We ran HSE06 on fergusonite LaNbO4 [C2/c] (remark: doubtful: the cell's symmetry or starting geometry may have kept it from a lower structure) and found that its calculated smallest direct gap is 5.918 eV and its hole mass (harmonic mean over directions) is 2.113 m_e. Experimentally, it has a band gap of 4.35 eV (monoclinic fergusonite, powder, UV-vis diffuse reflectance).
We ran PET-OMAD-S+D3(BJ) (machine-learned potential) on tetragonal CsRbK2Sr4Bi4 [I4mm] ((001) plane strained biaxially by -1.6%) and found that its energy relative to the unstrained cell is 1.860 meV/atom and its mean in-plane stress, positive in tension is -0.416 GPa.
When orthorhombic MoFe2B4 [Immm] is calculated with WC, the net magnetic moment is 0.19 μB/atom.
When Pb2ZrSnO6 [P4/mmm] is calculated with HSE06, the onset of strong absorption (10 per μm) is 4.688 eV, the reflectance at 589 nm is 15.60 %, the refractive index at 589 nm is 2.306, the extinction coefficient at 589 nm is 0.000, the refractive index at 193 nm is 2.475 and the extinction coefficient at 193 nm is 1.320.
When cubic CaPb3 [Pm-3m] is calculated with LDA (remark: doubtful), the density of states within about 0.2 eV of the Fermi level is 0.474 states/eV per atom and the mean Fermi velocity is 4.856 10⁵ m/s.
We ran GAM on hexagonal Mg3Y3RhCuZn [P-62c] and found that its density of states within about 0.4 eV of the Fermi level is 0.713 states/eV per atom.
We ran TM on orthorhombic MoWGe4 [Cmmm] and found that its density of states within about 0.2 eV of the Fermi level is 0.217 states/eV per atom.
We ran r²SCAN on orthorhombic Ag10Au2In3Bi [Pmmm] and found that its volume is 18.9 Å³/atom.
We ran r²SCAN on NiGe [C2/m] (+1.5% biaxial strain in the (001) plane) and found that its density of states within about 0.2 eV of the Fermi level is 0.378 states/eV per atom, its energy relative to the unstrained cell is 4.739 meV/atom and its mean in-plane stress, positive in tension is 3.770 GPa.
We ran BEEF-vdW on hexagonal LaNi [P6_3/mmc] and found that its density of states within about 0.2 eV of the Fermi level is 0.979 states/eV per atom and its mean Fermi velocity is 3.267 10⁵ m/s.
When orthorhombic Nb2FeCoNi2GaAl [Pmm2] is calculated with SevenNet-0 (machine-learned potential), the formation energy is -0.39 eV/atom.
When monoclinic C28H22O2S4 [P2_1/c] (P = 2 GPa) is calculated with r²SCAN+rVV10, the hole mass (harmonic mean over directions) is 1.280 m_e.
When Rh2CoIn [I4/mmm] is calculated with PBEsol, the longitudinal speed of sound in a polycrystal is 4.928 km/s, the transverse speed of sound in a polycrystal is 2.163 km/s and the elastic Debye temperature is 299.5 K.
When monoclinic Zr3VN [C2/m] is calculated with PET-OMAD-S (machine-learned potential), the volume is 17.0 Å³/atom.
We ran PBEsol+DMFT on Fe5Ge2 [Ibam] (+2% biaxial strain in the (001) plane, other dimensions held) and found that its largest lasting moment of a d shell in the paramagnet is 2.140 μB and its largest instantaneous moment of a d shell is 2.496 μB.
We ran r²SCAN+D3(BJ) on rhombohedral CdBi2S4 [R-3m] (uniaxial [1-100] strain of -1.5%) and found that its hole mass (harmonic mean over directions) is 1.441 m_e, its energy relative to the unstrained cell is 1.374 meV/atom and its uniaxial stress, positive in tension is -1.185 GPa.
When orthorhombic Fe3Se [Cmcm] is calculated with r²SCAN, the longitudinal speed of sound in a polycrystal is 4.507 km/s, the transverse speed of sound in a polycrystal is 2.224 km/s and the elastic Debye temperature is 307.5 K.
We ran r²SCAN+rVV10 on tetragonal Ba6Bi3O2 [I4/mmm] and found that its volume is 36.3 Å³/atom.
We ran PBEsol on orthorhombic AgGa6Sn [Cmmm] (Cmmm ordering) (remark: doubtful: the cells may differ in a second way, such as a distortion that only some of them made, so their differences needn't come from the stated change) and found that its energy relative to the P4/mmm order is 3.774 meV/atom.
When tetragonal Zr2WC2 [P4/mbm] is calculated with HSE06, the formation energy is -0.34 eV/atom.
When orthorhombic Hf2MgC [Cmcm] (at the lattice parameters of Hf2ZnC) is calculated with r²SCAN, the mean distance to the nearest neighbour is 2.324 Å and the mean distance from the Mg site to its 2 nearest neighbours is 2.656 Å.
We ran BEEF-vdW on orthorhombic TiVNiSi3 [Amm2] and found that its density of states within about 0.2 eV of the Fermi level is 0.636 states/eV per atom.
We ran r²SCAN on rhombohedral Zr4MoN5 [R-3m] and found that its lattice constant a is 3.233 Å, its lattice constant c is 38.68 Å, its density is 7.556 g/cm³ and its mean distance to the nearest neighbour is 2.257 Å.
When tetragonal Y2PdMn3Sn4 [P-4m2] (at the lattice parameters of Y2PdMn3Ga4) is calculated with PET-OMat-S (machine-learned potential) (remark: doubtful: it relaxed to a cell whose proportions differ from the given one's by over 8%), the elastic constant C11 is 132.1 GPa, the elastic constant C12 is 143.2 GPa, the elastic constant C13 is 181.2 GPa, the elastic constant C33 is 161.6 GPa and the elastic constant C44 is 34.16 GPa.